When AlCaO6SiY (Pc, No. 7) is calculated with DD-RSH-CAM with spin-orbit coupling, the theoretical band gap is 8.43 eV.
When calcite-type BInO3 (R-3c, No. 167) is calculated with r2SCAN+rVV10, the bulk modulus is 179 GPa. Experimentally, it has a bulk modulus of 158 GPa (synchrotron powder XRD in a diamond anvil cell at room temperature).
We ran DFT-r2SCAN on γ′-Fe4N and found that its density is 7.24 g/cm³, its energy above competing phases is 21 meV/atom, its cohesive energy is 4.75 eV/atom and its states at Fermi level is 0.48 per eV per atom. In the lab, it shows a density of 7212 kg/m³ (E2_1 cubic).
We ran r2SCAN, with independent particles on HoFeC2 (holmium iron carbide) (Amm2, No. 38) and found that its film's extinction coefficient k at 193 nm is 1.66 and its film's refractive index n at 193 nm is 1.94.
When VMo intermetallic (Cmmm, No. 65) is calculated with DFT-r2SCAN, the volume is 14.4 Å³/atom.
We ran r2SCAN+rVV10 on Mg2CdO3 (magnesium cadmium oxide) (Immm, No. 71) and found that its density is 5.45 g/cm³, its energy above competing phases is 85 meV/atom and its cohesive energy is 4.62 eV/atom.
When RbB6 (rubidium boride) (Pm-3m, No. 221) is calculated with r2SCAN, from the optical spectrum, the plasma energy of the free electrons is 4.31 eV.
We ran AMSET in r2SCAN on Rb6AlSb3 (rubidium aluminum antimonide) (P2_1/m, No. 11) (temperature: 300, carriers: electrons, doping: 19) and found that its mobility of electrons at 300 K by AMSET is 60 cm²/(V s), its Seebeck coefficient with 10¹⁹ electrons per cm³ at 300 K by AMSET is -145 μV/K and its peak power factor with electrons at 300 K by AMSET is 4.8 μW/(cm K²).
We ran Meep, on r2SCAN with the gap of HSE06 on AlO4RbSi (Pna2_1, No. 33) and found that its efficiency of a flat lens's zone at 365 nm is 18.6 %.
We ran Boltzmann equation in r2SCAN on ordered Mg0.75Zn0.25S (I-42m, No. 121) and found that its share of the lattice thermal conductivity that is tunnelling between modes at 300 K by the Boltzmann equation in r2SCAN is 1.22 %, its ratio of the best direction's lattice thermal conductivity to the worst's at 300 K by the Boltzmann equation in r2SCAN is 1.09, its lattice thermal conductivity in r2SCAN at 300 K in the worst direction is 15.2 W/(m K), its mean width of the phonons, as a share of their frequency, at 300 K by the Boltzmann equation in r2SCAN is 0.76 % and its mean lattice thermal conductivity at 300 K by the Boltzmann equation in r2SCAN is 16.15 W/(m K).
We ran BSE on r2SCAN on Sm3GaO6 (samarium gallium oxide) (Cmc2_1, No. 36) (element: O, site: O4) and found that its depth of the O K edge's first peak under the conduction band by the Bethe-Salpeter equation is 0.5 eV and its linear dichroism of the O K edge is 1.16 Mb.
When Ag2In2S3Te (C2, No. 5) (wavelength: 940, thickness: 600, diameter: 5, bias: 1.2, gap: G0W0, bands: hse06) is calculated with a photodiode's simulation (drift-diffusion, with G0W0's gap, HSE06's carriers and r2SCAN+rVV10's spectrum), the quantum efficiency at 940 nm is 0.00 % and the bandwidth-efficiency product is 0.00 GHz.
We ran DFT-r2SCAN on ScTi5N6 (scandium titanium nitride) (C2/m, No. 12) and found that its magnetic moment is 0.00 μB/atom.
We ran anisotropic Eliashberg theory in r2SCAN on C2N3Ti8 (R-3m, No. 166) (spin-orbit: if heavy) and found that its superconducting temperature by anisotropic Eliashberg theory in r2SCAN, with any correction for spin-orbit coupling is 0.1 K.
We ran r2SCAN, with independent particles on Ba2ZnOsO6 (barium zinc osmium oxide) (Fm-3m, No. 225) and found that its film's extinction coefficient k at 365 nm is 0.96 and its film's refractive index n at 365 nm is 2.48.
We ran DFT-r2SCAN on LaPt2B (lanthanum platinum boride) (P6_222, No. 180) and found that its formation energy is -1.00 eV/atom.
We ran r2SCAN, quasi-harmonic to first order on Mn6Ga2C (manganese gallium carbide) (Fm-3m, No. 225) and found that its mean linear thermal expansion at 300 K by r2SCAN is 12.58 10⁻⁶/K, its mean linear thermal expansion from 300 to 1000 K by r2SCAN is 13.4 10⁻⁶/K, its mean Grüneisen parameter at 300 K by r2SCAN is 1.30 and its thermal pressure coefficient at 300 K by r2SCAN is 3.70 MPa/K.
We ran strained cells' stresses (r2SCAN+rVV10) on Mg2HgZn2Se5 (magnesium mercury zinc selenide) (C2, No. 5) (temperature: 900, bands: hse06, carriers: electrons, doping: 19) and found that its longitudinal modulus, as AMSET was given it is 84 GPa.
When the (10-12) facet of RbHfSe2 (rubidium hafnium selenide) (P-3m1, No. 164) is calculated with r2SCAN+rVV10, the surface energy is 0.46 J/m2.
When zinc-blende CdSe (F-43m) is calculated with r2SCAN+rVV10, harmonic, the lowest optical phonon at Γ (negative if imaginary) by r2SCAN is 168 cm⁻¹, the highest phonon at Γ without the LO shift by r2SCAN is 168 cm⁻¹, the lowest phonon among the waves that double the cell (negative if imaginary) by r2SCAN is 31 cm⁻¹, the most imaginary phonon (negative, or 0 if there is none) by r2SCAN is 0 cm⁻¹, the top of the phonon spectrum by r2SCAN is 206 cm⁻¹ and the mean phonon frequency by r2SCAN is 124 cm⁻¹. Measurements on it find a zone-centre TO phonon of 169 cm⁻¹ (zincblende, 300 K).
When TiVO4 (titanium vanadium oxide) (Cmmm, No. 65) is calculated with r2SCAN+U, the largest atomic moment is 0.83 μB, the magnetisation is 0.00 T and the lead of parallel spins over the best other order is -2 meV per magnetic atom.
When Ag2GaAlS4 (silver gallium aluminum sulfide) (I-4, No. 82) is calculated with DFT-r2SCAN, the magnetic moment is 0.00 μB/atom.
We ran Ziman's formula (on r2SCAN's electron-phonon coupling, with PBEsol's spin-orbit correction) on HfZr2C3 (hafnium zirconium carbide) (P-3m1, No. 164) and found that its rise of the phonon-limited resistivity with temperature at 300 K in r2SCAN, with any correction for spin-orbit coupling is 0.507 % per K.
When Bi3SbTe6 (R3m, No. 160) is calculated with DFT-r2SCAN, the theoretical Kane energy of the transition across the least direct gap is 0.39 eV.
When Ca4Sb2Te (I-42d, No. 122) is calculated with DFT-r2SCAN, the density is 4.14 g/cm³, the energy above competing phases is -15 meV/atom and the cohesive energy is 3.68 eV/atom.
When ZrNi3Ga2 intermetallic (P6_3/mmc, No. 194) is calculated with r2SCAN, for the best-conducting or the mean polarisation (remark: above a zero of ε1 at 1.43 eV that is too damped to count), the energy of the lowest plasmon for the best-conducting or the mean polarisation is 15.25 eV.
When GaMoO3 (C2/c) is calculated with r2SCAN+U (remark: without scattering by spins), the lattice thermal conductivity along a at 300 K by the Boltzmann equation in r2SCAN+U is 15.15 W/(m K), the lattice thermal conductivity along b at 300 K by the Boltzmann equation in r2SCAN+U is 11.86 W/(m K), the lattice thermal conductivity along c at 300 K by the Boltzmann equation in r2SCAN+U is 17.55 W/(m K), the lattice thermal conductivity in its best direction at 300 K by the Boltzmann equation in r2SCAN+U is 17.61 W/(m K) and the mean lattice thermal conductivity with one isotope of each element at 300 K by the Boltzmann equation in r2SCAN+U is 14.80 W/(m K).
When CoSb2-type IrN2 is calculated with DFT-HSE06, the theoretical least direct gap is 1.75 eV and the theoretical band gap with spin-orbit coupling is 1.10 eV.
We ran DFT-r2SCAN on CrIr3 intermetallic (P-6m2, No. 187) and found that its volume is 13.8 Å³/atom.
When CuBe2GaTe4 (copper beryllium gallium telluride) (I-4, No. 82) (temperature: 300, bands: hse06, carriers: holes, doping: 19) is calculated with AMSET without the carriers' screening of phonons (r2SCAN's bands fitted to HSE06's, with spin-orbit coupling), the mobility of holes at 300 K by AMSET is 232 cm²/(V s), the mobility of holes at 300 K by AMSET along the second-best axis is 223 cm²/(V s), the share of polar phonons in the pure crystal's scattering of holes at 300 K is 90 %, the rate at which polar phonons scatter holes in the pure crystal at 300 K is 16.9 per ps, the mobility with 10¹⁹ holes per cm³ at 300 K by AMSET is 113 cm²/(V s) and the conductivity with 10¹⁹ holes per cm³ at 300 K by AMSET is 180 S/cm.
We ran DFT-r2SCAN on RuTaO4 (ruthenium tantalum oxide) (I4_1md, No. 109) (remark: the magnetic order is undecided) and found that its magnetic moment is 0.17 μB/atom.
When Al2SiTe (I-42d) is calculated with HSE06+D3 (remark: with spin-orbit coupling), the energy above competing phases is 71 meV/atom.